crystal, space group, system, observed, theory, calculated smallest valence-to-conduction band gap at the same k-point [eV]
KBiS2, R-3m, -, "KBiS2 (alloy, Fm-3m): band gap 1.23 eV (diffuse reflectance)", DFT (PBE), 1.739
cuprite (Cu₂O), -, at a pressure of 10 GPa, Cu2O (Pn-3m) at ambient pressure: band gap 2.1 eV (direct), DFT-LDA, 0.760